With PBEsol, we obtain for K4AuBr2Cl (P2/m) a Hill shear modulus of 7.75 GPa, an aggregate Young's modulus Y (VRH) of 19.89 GPa, a highest phonon frequency at q = 0 for the cell used in the calculation of 147.8 cm⁻¹, a polycrystalline Poisson's ratio ν (Hill average) of 0.282, a longitudinal sound velocity vl (polycrystalline) of 2.776 km/s and a speed of sound (shear waves, polycrystal) of 1.529 km/s. Calculations on antiperovskite Ba3SnO with LDA yield a Hill shear modulus of 28.97 GPa, an aggregate Young's modulus Y (VRH) of 71.59 GPa, a C11 of 86.62 GPa, a C12 of 24.33 GPa, a C44 of 27.61 GPa and a polycrystalline Poisson's ratio ν (Hill average) of 0.235. With PET-OMat-S (machine-learned potential), we obtain for Sc5GeS5 (C2/m) a Hill shear modulus of 52.34 GPa, an aggregate Young's modulus Y (VRH) of 128.3 GPa, a polycrystalline Poisson's ratio ν (Hill average) of 0.225, a longitudinal sound velocity vl (polycrystalline) of 6.531 km/s, a speed of sound (shear waves, polycrystal) of 3.890 km/s and a θD from the mean sound velocity of 472.5 K. Calculations on HfZr4In intermetallic (P2/m) with PET-OMat-S (machine-learned potential) yield a Hill shear modulus of 31.34 GPa, an aggregate Young's modulus Y (VRH) of 84.28 GPa, a polycrystalline Poisson's ratio ν (Hill average) of 0.344, a longitudinal sound velocity vl (polycrystalline) of 4.054 km/s, a speed of sound (shear waves, polycrystal) of 1.975 km/s and a θD from the mean sound velocity of 233.4 K. With PET-OMat-S (machine-learned potential), we obtain for FeRu4CoAl6 intermetallic (Amm2) (remark: not the ground state) a Hill shear modulus of 85.71 GPa, an aggregate Young's modulus Y (VRH) of 222.2 GPa, a highest phonon frequency at q = 0 for the cell used in the calculation of 353.0 cm⁻¹, an alloy formation enthalpy from the Cmmm parent compounds Fe5CoAl6 and Ru5CoAl6 of -12.03 meV atom⁻¹, a polycrystalline Poisson's ratio ν (Hill average) of 0.296 and a longitudinal sound velocity vl (polycrystalline) of 6.422 km/s. Experimentally, Y2O3 (Ia-3) has a shear modulus of 67 GPa, a Young's modulus of 174 GPa (ceramic), a longitudinal speed of sound of 6.931 km/s (polycrystal, 99.7% dense, ultrasonic), a transverse speed of sound of 3.67 km/s (polycrystal, 99.99% dense, ultrasonic pulse-echo) and a Debye temperature of 460 K (approximate). Experimentally, Y2O3 (cubic, Ia-3) has a Poisson's ratio of 0.29 (polycrystal). With PBEsol, we obtain for Gd2S3-type Y2O3 (Pnma) a Hill shear modulus of 74.34 GPa, an aggregate Young's modulus Y (VRH) of 192.7 GPa, a polycrystalline Poisson's ratio ν (Hill average) of 0.296, a longitudinal sound velocity vl (polycrystalline) of 6.550 km/s, a speed of sound (shear waves, polycrystal) of 3.524 km/s and a θD from the mean sound velocity of 504.4 K. With PET-OMAD-S (machine-learned potential), we obtain for Mg2Cd2ZnS3Se2 (Cm) a Hill shear modulus of 18.01 GPa, an aggregate Young's modulus Y (VRH) of 48.80 GPa, a highest phonon frequency at q = 0 for the cell used in the calculation of 352.5 cm⁻¹, an alloy formation enthalpy from the Cm parent compounds Cd4ZnS3Se2 and Mg4ZnS3Se2 of 3.158 meV atom⁻¹, a polycrystalline Poisson's ratio ν (Hill average) of 0.355 and a longitudinal sound velocity vl (polycrystalline) of 4.415 km/s. With MACE-MPA-0 (machine-learned potential), we obtain for lithium zinc gallium selenide (LiZn2GaSe4) (I-42m) a Hill shear modulus of 22.45 GPa, an aggregate Young's modulus Y (VRH) of 57.99 GPa, a C11 of 62.90 GPa, a C12 of 34.97 GPa, a C13 of 38.69 GPa and a C33 of 67.77 GPa. With MACE-MPA-0 (machine-learned potential), we obtain for Mg8LaAg4 intermetallic (I4/mmm) a Hill shear modulus of 22.37 GPa, an aggregate Young's modulus Y (VRH) of 57.85 GPa, a C11 of 86.22 GPa, a C12 of 22.15 GPa, a C13 of 27.90 GPa and a C33 of 92.17 GPa. Calculations on BaMgAu2Zn2 intermetallic (P-3m1) with PET-OMAD-S (machine-learned potential) yield a Hill shear modulus of 22.89 GPa, an aggregate Young's modulus Y (VRH) of 60.86 GPa, a C11 of 111.8 GPa, a C12 of 62.11 GPa, a C13 of 32.60 GPa and a C33 of 77.45 GPa. Calculations on Ti3Ta2C4 (C2/m) with SevenNet-l3i5 (machine-learned potential) yield a Hill shear modulus of 122.9 GPa, an aggregate Young's modulus Y (VRH) of 309.7 GPa, a polycrystalline Poisson's ratio ν (Hill average) of 0.261, a longitudinal sound velocity vl (polycrystalline) of 6.575 km/s, a speed of sound (shear waves, polycrystal) of 3.742 km/s and a θD from the mean sound velocity of 546.4 K. Calculations on SrCaGa2 intermetallic (Amm2) with PET-OMat-S (machine-learned potential) yield a Hill shear modulus of 20.68 GPa, an aggregate Young's modulus Y (VRH) of 50.42 GPa, a polycrystalline Poisson's ratio ν (Hill average) of 0.219, a longitudinal sound velocity vl (polycrystalline) of 3.864 km/s, a speed of sound (shear waves, polycrystal) of 2.318 km/s and a θD from the mean sound velocity of 249.0 K. With MACE-MPA-0 (machine-learned potential), we obtain for Y2Cu2GeSn (P3m1) a Hill shear modulus of 52.31 GPa, an aggregate Young's modulus Y (VRH) of 129.7 GPa, a C11 of 156.6 GPa, a C12 of 55.98 GPa, a C13 of 53.42 GPa and a C33 of 116.4 GPa. With PET-MAD-S 1.6 (machine-learned potential), we obtain for CdHg3Ge2Te8 (C2) a Hill shear modulus of 11.32 GPa, an aggregate Young's modulus Y (VRH) of 29.42 GPa, a highest phonon frequency at q = 0 for the cell used in the calculation of 230.0 cm⁻¹, an alloy formation enthalpy from the I-42m parent compounds Hg2GeTe4 and Cd2GeTe4 of 0.037 meV atom⁻¹, a polycrystalline Poisson's ratio ν (Hill average) of 0.300 and a longitudinal sound velocity vl (polycrystalline) of 2.505 km/s. With MACE-MPA-0 (machine-learned potential), we obtain for V3PtRh4 intermetallic (Amm2) a Hill shear modulus of 89.15 GPa, an aggregate Young's modulus Y (VRH) of 235.6 GPa, a highest phonon frequency at q = 0 for the cell used in the calculation of 214.3 cm⁻¹, an alloy formation enthalpy from the Amm2 parent compounds V3Rh5 and V3Pt5 of -3.260 meV atom⁻¹, a polycrystalline Poisson's ratio ν (Hill average) of 0.322 and a longitudinal sound velocity vl (polycrystalline) of 5.486 km/s. With MACE-MPA-0 (machine-learned potential), we obtain for YZr4Ru5 intermetallic (P4/mmm) a Hill shear modulus of 74.37 GPa, an aggregate Young's modulus Y (VRH) of 194.4 GPa, a C11 of 328.5 GPa, a C12 of 91.43 GPa, a C13 of 90.72 GPa and a C33 of 310.0 GPa.